* NiPdCo in P3m1: SevenNet-0 (machine-learned potential) elastic constant C44 48.86 GPa, Poisson's ratio (Hill average) 0.367, longitudinal speed of sound in a polycrystal 5.353 km/s, transverse speed of sound in a polycrystal 2.452 km/s, elastic Debye temperature 353.1 K
* SnLi2O2 in P-3m1: CHGNet 0.3.0 (machine-learned potential) elastic constant C44 51.14 GPa, Poisson's ratio (Hill average) 0.308, longitudinal speed of sound in a polycrystal 5.247 km/s, transverse speed of sound in a polycrystal 2.764 km/s, elastic Debye temperature 407.2 K
* Pt6RhIr in P-6m2: PET-OMAD-S (machine-learned potential) elastic constant C44 33.08 GPa, Poisson's ratio (Hill average) 0.393, longitudinal speed of sound in a polycrystal 4.242 km/s, transverse speed of sound in a polycrystal 1.782 km/s, elastic Debye temperature 244.6 K
* Lu2YF9 in P-3m1: PBEsol elastic constant C44 23.07 GPa
* Sc3GaN4 in R-3m: SevenNet-0 (machine-learned potential) elastic constant C44 102.0 GPa, Poisson's ratio (Hill average) 0.293, longitudinal speed of sound in a polycrystal 8.395 km/s, transverse speed of sound in a polycrystal 4.540 km/s, elastic Debye temperature 679.1 K
* face-centered cubic gold: LDA elastic constant C44 38.25 GPa, Poisson's ratio (Hill average) 0.438, longitudinal speed of sound in a polycrystal 3.417 km/s, transverse speed of sound in a polycrystal 1.137 km/s, elastic Debye temperature 151.2 K [lab value: C44 = 42 GPa (cubic, single crystal, 296.5 K), Poisson's ratio = 0.42, longitudinal speed of sound = 3.24 km/s (polycrystal, 295 K), transverse speed of sound = 1200 m/s (293 K, hard drawn), Debye temperature = 164 K (calorimetric)]
* ZrWS4 in P-6m2: PBE+D3(BJ) elastic constant C44 9.25 GPa
* AlNi2Co in R-3m: EAM (force field) (remark: doubtful: it relaxed to a cell whose proportions differ from the given one's by over 8%) elastic constant C44 30.60 GPa, Poisson's ratio (Hill average) 0.331, longitudinal speed of sound in a polycrystal 4.890 km/s, transverse speed of sound in a polycrystal 2.459 km/s, elastic Debye temperature 357.4 K
* MnBiO2S in P4mm: MACE-MPA-0 (machine-learned potential) (remark: doubtful: it relaxed to a cell whose proportions differ from the given one's by over 8%) elastic constant C44 24.51 GPa, Poisson's ratio (Hill average) 0.326, longitudinal speed of sound in a polycrystal 4.855 km/s, transverse speed of sound in a polycrystal 2.465 km/s, elastic Debye temperature 324.0 K
* MnScC2 in R-3m: SevenNet-0 (machine-learned potential) (remark: doubtful: it relaxed to a cell whose proportions differ from the given one's by over 8%) elastic constant C44 102.8 GPa, Poisson's ratio (Hill average) 0.336, longitudinal speed of sound in a polycrystal 7.682 km/s, transverse speed of sound in a polycrystal 3.823 km/s, elastic Debye temperature 597.0 K
* Al4TeSe2S in P3m1: SevenNet-l3i5+D3(BJ) (machine-learned potential) elastic constant C44 5.27 GPa
* Ga2AlAs3 in I-4m2: PET-MAD-S 1.6 (machine-learned potential) elastic constant C44 51.83 GPa, Poisson's ratio (Hill average) 0.245, Vickers hardness (empirical estimate) 6.054 GPa, longitudinal speed of sound in a polycrystal 5.009 km/s, transverse speed of sound in a polycrystal 2.910 km/s, elastic Debye temperature 338.7 K